1. AgCsO [I4/mmm], starting from the I4/m structure: mBJ calculated smallest direct gap 2.591 eV
2. C₃Hf₂NTi₂ [R3m]: LDA average volume per atom 10.7 Å3/atom
3. BeS₂ [Cccm]: PBEsol calculated band gap 1.10 eV
4. ordered Al₀.₂₅Ga₀.₇₅P [P4̄3m], +3% biaxial strain parallel to (001): GFN1-xTB (tight binding) (remark: without LO-TO splitting) maximum zone-center phonon frequency (no LO-TO splitting) 342 1/cm
5. AsCa₃Sb [Pmm2], -1% biaxial strain parallel to (001): PBE (remark: doubtful) static dielectric constant ε0 11.2
6. MgGeN2 [P-6m2]: PET-OMat-S (machine-learned potential) isotropic shear modulus μ (Hill approximation) 65.36 GPa, E_Hill 169.5 GPa, C11 184.7 GPa, C12 137.1 GPa, C13 74.41 GPa, C33 315.9 GPa
7. GeSc₂SeTe₃ [Imm2], -1.2% biaxial strain parallel to (001): SevenNet-l3i5 (machine-learned potential) E_strained − E_unstrained 2.997 meV per atom, half-trace of the in-plane stress tensor (compression negative) -1.471 GPa
8. FeH₂O₂, 2D slab, under an in-plane biaxial strain of -1%: LDA net spin moment 0.80 μB per atom
9. hexagonal GeSb2Te4 [R-3m]: PET-MAD-S 1.6 (machine-learned potential) (remark: doubtful: it includes the strain energy of another functional's geometry) ΔEf 0.03 eV atom⁻¹; vs observed: formation enthalpy -79.14 kJ/mol (layered tetradymite-like, 298 K, silver-saturated, extrapolated from 455-505 K, EMF of galvanic cells)
10. bismuth nickel oxide (BiNiO₃) [R3c], ↑↓↑↓ spin stacking of (0001) planes: LDA (remark: doubtful) largest local magnetic moment (spin contribution) 0.000 Bohr magnetons; vs observed: BiNiO3 (P-1): ordered moment 1.76 μB (for Ni, 5 K, neutron powder diffraction)
11. ordered Hf₀.₂Zr₀.₈N [I4/m]: revPBE C33 501.1 GPa, C44 115.9 GPa, isotropic Poisson ratio (VRH) 0.248, aggregate compressional wave velocity VP 7.178 km s⁻¹, S-wave velocity of the polycrystalline material 4.156 km s⁻¹, ΘD (elastic) 595.7 K
12. B2NSb [C2/m]: r2SCAN+rVV10 (remark: doubtful: the cells may differ in a second way, such as a distortion that only some of them made, so their differences needn't come from the stated change) average DOS within approximately ±0.2 eV of the Fermi level 0.070 states/eV per atom
13. MgZn2Se3 [Imm2], +4.5% uniaxial strain along [001]: HSE06@PBE calculated band gap 2.53 eV
14. NbO₆Sr₂Zr [P4/mmm]: SevenNet-0 (machine-learned potential) frequency of the lowest Γ-point optical mode (negative values denote imaginary frequencies) -38.48 1/cm
15. Co₂Ni [P4/nmm]: optB86b-vdW ΔEf 0.00 eV atom⁻¹
16. CaMoO₆Sn [P312]: PBE CBM effective mass 0.79 m0
17. zincblende cadmium(II) telluride, +1.6% uniaxial deformation along [001], cell otherwise fixed: MACE-MPA-0 (machine-learned potential) frequency of the lowest Γ-point optical mode (negative values denote imaginary frequencies) 119.5 1/cm
18. O₄PbV [I4₁/amd]: revPBE (remark: doubtful: it includes the strain energy of another functional's geometry) ΔEf -1.55 eV atom⁻¹
19. InMn₂O₆Sc [P3̄m1]: PBE (remark: doubtful: it includes the strain energy of another functional's geometry) ΔEf -2.14 eV atom⁻¹
20. rock-salt AlAs [Fm-3m]: GFN1-xTB (tight binding) energy relative to zinc blende -87.63 meV per atom
21. TaFeAl10 [P312]: PET-OMat-S (machine-learned potential) frequency of the lowest Γ-point optical mode (negative values denote imaginary frequencies) 122.8 1/cm
22. ordered Ta₀.₅Nb₀.₅P [Cm]: PET-OMat-S (machine-learned potential) isotropic shear modulus μ (Hill approximation) 111.1 GPa, E_Hill 280.7 GPa
23. layered LiO₂Rh: PBE average volume per atom 9.8 Å3/atom
24. Ba₂O₉SrTi₃ [Pmm2], uniaxially strained by +0.5% along [100]: PBE calculated band gap 1.85 eV
25. ordered InTe₀.₅S₀.₅ [Fmmm], -1.6% biaxial strain parallel to (001): PBEsol E_strained − E_unstrained 3.701 meV per atom, half-trace of the in-plane stress tensor (compression negative) -1.174 GPa
26. AlGa₅P₆ [Cm], +3% biaxial strain parallel to (001): MACE-MPA-0 (machine-learned potential) E_strained − E_unstrained 16.22 meV per atom, half-trace of the in-plane stress tensor (compression negative) 4.019 GPa
27. C₅Ta₃Ti₂ [I4/mmm]: optB88-vdW calculated band gap 0.00 eV
28. hafnium monosilicide (HfSi) [Cmmm]: PBE average volume per atom 17.7 Å3/atom; vs observed: HfSi (Pnma): volume 16.97 Å³/atom (diffraction)
29. Al₄SSe₂Te [P3m1]: PET-MAD-S 1.6+D3(BJ) (machine-learned potential) (remark: without LO-TO splitting) maximum zone-center phonon frequency (no LO-TO splitting) 453 1/cm
30. Fe3Au3O8 [R32], -1% biaxial strain in the (0001) plane: PBE length of lattice vector a 7.747 Å, unit-cell edge length c 9.927 Å, crystallographic density Dx 8.558 g/cm^3, mean NN distance 1.907 Å, min. Fe–1NN distance 1.827 Å, maximum distance from Fe to its first-shell neighbors 1.926 Å
31. GeMgO₆SiZn [R3], uniaxially strained by +1% along [0001]: rigid-ion Morse (force field) E_strained − E_unstrained 0.901 meV per atom, uniaxial normal stress (compression negative) 3.050 GPa
32. Br₃Cl₃LaY [P6̄], +0.75% biaxial strain parallel to (0001): PBE relative change in the (0001) interplanar spacing -0.723 %